First-principles data

PET-OMat-S (machine-learned potential) predicts that Zr8Ni3Ge (P422) has a C44 of 36.62 GPa, a polycrystalline Poisson's ratio ν (Hill average) of 0.390, a longitudinal sound velocity v_l (polycrystalline) of 4.542 km s⁻¹, a S-wave velocity of the polycrystalline material of 1.926 km s⁻¹ and a Debye temperature from elastic constants of 243.6 K.
r²SCAN gives defect chalcopyrite manganese selenogallate (-3.6% biaxial strain in the (001) plane) (remark: without LO-TO splitting) a highest phonon wavenumber at q = 0 (without LO–TO splitting) of 258 cm^-1. When unstrained MnGa2Se4 (I-4) is measured, the highest zone-centre phonon is 255.3 cm⁻¹ (single crystal, 295 K, polarised Raman).
r²SCAN predicts that MnHfN2 (P3m1) (on the lattice of ZnHfN2) has a theoretical E_gap of 0.00 eV.
GGA-PBEsol gives Ag2GeTe3 (Imm2) a min. optical phonon freq. at Γ (imag. as negative) of 25.19 cm^-1.
GGA-PBEsol predicts that ZnInAlS4 (I-4) (-1.5% biaxial strain in the (100) plane) has a V/N of 21.8 Å3/atom.
HSE predicts that RaSrSeTe (R3m) (on the lattice of BaSrSeTe) has a mean nearest-neighbour distance of 3.256 Å and an average nearest-neighbor distance at the 6-coordinate Ra site of 3.424 Å.
rVV10 gives ordered VSe0.25S1.75 (R3m) a mean density of states in a window of roughly ±0.4 eV centred on E_F of 0.623 states/eV per atom, a spin polarization ratio near the Fermi energy of 8.61 %, a VRH shear modulus G of 23.09 GPa, an E_Hill of 58.64 GPa, a max. Γ phonon freq. (computed cell) of 394.9 cm^-1 and a largest single-site spin moment (m_max) of 0.672 μB.
DFT-LDA gives AlGaSe3 (Cc) a V/N of 26.3 Å3/atom.
GGA-PBEsol gives RuNiGe2 (P4/mmm) a mean density of states in a window of roughly ±0.2 eV centred on E_F of 0.507 states/eV per atom, a mean Fermi speed of 4.234 10⁵ m/s, a VRH shear modulus G of 46.81 GPa, an E_Hill of 130.0 GPa, a C11 of 283.0 GPa and a C12 of 143.1 GPa.
GGA-PBEsol predicts that Mg2Cd3S4Se (Imm2) (+0.75% biaxial strain in the (001) plane) (remark: without LO-TO splitting) has a highest phonon wavenumber at q = 0 (without LO–TO splitting) of 359 cm^-1.
HISS predicts that K2AlTlTe4 (I-42m) has a theoretical E_gap of 1.69 eV.
GGA-PBEsol predicts that PbHg2MgTeS3 (P1) has a bulk modulus of 29 GPa.
SevenNet-l3i5 (machine-learned potential) gives MgNiP (P-6m2) a VRH shear modulus G of 26.16 GPa, an E_Hill of 70.25 GPa, a C11 of 189.5 GPa, a C12 of 126.6 GPa, a C13 of 48.42 GPa and a C33 of 51.44 GPa.
PET-OMAD-S (machine-learned potential) gives BeGeSb2 (I-42d) (remark: without LO-TO splitting) a highest phonon wavenumber at q = 0 (without LO–TO splitting) of 504 cm^-1.
r2SCAN+rVV10 predicts that PdTeSe (P21/c) (+1.6% uniaxial strain along [010]) has a V/N of 22.6 Å3/atom.
GGA-PBEsol predicts that MgAg2SiSe2S2 (Pc) has a V/N of 22.6 Å3/atom.
GGA-PBEsol gives cupric sulfate (I-4) (on the lattice of AgSO4) (remark: doubtful: the cells may be in different spin or electronic states, so their differences needn't come from the stated change) a theoretical E_gap of 0.47 eV.
PET-OMAD-S+D3(BJ) (machine-learned potential) gives MgCu2In2S5 (Cm) (+3% biaxial strain in the (010) plane) an E(ε) − E(0) of 13.07 meV atom⁻¹ and an average in-plane normal stress (+ tensile, − compressive) of 3.403 GPa.
r²SCAN gives CuGa3As2Se2 (P-4m2) (at 4.5 GPa) a V/N of 21.1 Å3/atom.
MS1 gives Pb2OFBr (Cmme) a formation enthalpy of -1.48 eV per atom.
GGA-PBEsol gives W2TaVC4 (R-3m) a C33 of 568.7 GPa, a C44 of 255.7 GPa, a polycrystalline Poisson's ratio ν (Hill average) of 0.257, a longitudinal sound velocity v_l (polycrystalline) of 6.901 km s⁻¹, a S-wave velocity of the polycrystalline material of 3.947 km s⁻¹ and a Debye temperature from elastic constants of 604.9 K.
vdW-DF-cx gives CaZnGe (P4/nmm) a min. optical phonon freq. at Γ (imag. as negative) of 82.57 cm^-1.
rev-vdW-DF2 gives rhombohedral graphite (C) (R-3m) (remark: doubtful: the k-mesh, or the interpolation on it, may be too coarse; without LO-TO splitting) a highest phonon wavenumber at q = 0 (without LO–TO splitting) of 1562 cm^-1. Experimentally, C (diamond, Fd-3m) has a highest zone-centre phonon of 1332.3 cm⁻¹ (Raman).
r²SCAN predicts that HfCuIn (P63mc) has a V/N of 18.6 Å3/atom.